## PbSe [P63/mmc], (10-10) surface, 7.3 Å film
HSE12+SOC results
theoretical minimum direct band gap: 1.070 eV
experiment: bulk PbSe (rocksalt, Fm-3m): smallest direct gap = 0.29 eV (300 K)

## wolframite-type zinc molybdenum oxide(110) slab, 3.6-Å-thick slab
HISS results
theoretical minimum direct band gap: 5.716 eV
experiment: bulk ZnMoO4 (P2/c): band gap = 3.17 eV (powder, diffuse reflectance)

## Sr2ZnPAs [P21/m], (100) surface, 14.1 Å film
PBEsol results
theoretical minimum direct band gap: 0.451 eV

## pyrite-type zinc dioxide(001) slab, 7.3-Å-thick slab
HSE06 results
theoretical minimum direct band gap: 4.032 eV